Calculated properties

Q: What does r2SCAN give for tetragonal intermetallic ScZrRh6 in P4/mmm?
A: The volume is 15.0 Å³/atom.

Q: What does r2SCAN give for orthorhombic potassium ruthenium oxide K3RuO3 in Cmcm?
A: The volume is 19.7 Å³/atom.

Q: What does r2SCAN+rVV10 give for CuBi2 in C2/m?
A: The volume is 24.6 Å³/atom.

Q: What does r2SCAN+rVV10 give for tetragonal aluminum telluride Al2Te5 in I4/m?
A: The volume is 31.8 Å³/atom.

Q: What does r2SCAN give for tetragonal calcium zirconate in P4/mbm?
A: The volume is 13.2 Å³/atom.
Experimentally, CaZrO3 (Pm-3m) has a volume of 12.99 Å³/atom (diffraction).

Q: What does r2SCAN give for monoclinic intermetallic MgPd6Ag3 in P21/m?
A: The volume is 15.7 Å³/atom.

Task: estimate the r2SCAN result for monoclinic intermetallic Ba3RhAu in P21/m.
Answer: volume 38.4 Å³/atom

Task: estimate the r2SCAN+rVV10 result for monoclinic C14H14INO in P21.
Answer: volume 10.0 Å³/atom

Q: What does r2SCAN give for trigonal thallium iron palladium sulfide Tl2FePd3S6 in P-3m1?
A: The volume is 21.2 Å³/atom.

Task: estimate the r2SCAN result for Ta2WFe in Fm-3m.
Answer: volume 15.6 Å³/atom

Task: estimate the r2SCAN result for tetragonal intermetallic Ti3RuPd4 in P4/mmm.
Answer: volume 15.0 Å³/atom

Q: What does r2SCAN give for La2Ir3AuAs4 in P-4m2?
A: The volume is 19.4 Å³/atom.

Task: estimate the r2SCAN result for tetragonal intermetallic BaZn4Sn3 in P4/mmm.
Answer: volume 24.1 Å³/atom

Task: estimate the r2SCAN+rVV10 result for monoclinic C13H11BrO2 in P21.
Answer: volume 9.6 Å³/atom

Task: estimate the r2SCAN result for tetragonal intermetallic Cr2Mn3Ga in P4/mmm.
Answer: volume 14.4 Å³/atom

Q: What does r2SCAN give for orthorhombic intermetallic Ba3Mg4Sn4 in Immm?
A: The volume is 30.8 Å³/atom.

Task: estimate the r2SCAN result for Ca3Au3Ga in C2/m.
Answer: volume 23.9 Å³/atom

Q: What does r2SCAN give for tetragonal Ni2TeS in I-42d?
A: The volume is 18.0 Å³/atom.

Task: estimate the r2SCAN result for Sr2Pd6InSi in C2/m.
Answer: volume 21.5 Å³/atom

Q: What does r2SCAN give for orthorhombic intermetallic W3Mo in Cmmm?
A: The volume is 15.8 Å³/atom.

Q: What does r2SCAN give for orthorhombic intermetallic Ca7Sn6 in Pnma?
A: The volume is 30.7 Å³/atom.

Q: What does r2SCAN give for orthorhombic lanthanum platinum antimonide LaPt2Sb in Pnma?
A: The volume is 22.4 Å³/atom.

Task: estimate the r2SCAN result for tetragonal intermetallic La2AgIn8 in P4/mmm.
Answer: volume 26.3 Å³/atom

Q: What does r2SCAN give for tetragonal intermetallic Ca2IrPd3Ga4 in P-4m2?
A: The volume is 18.6 Å³/atom.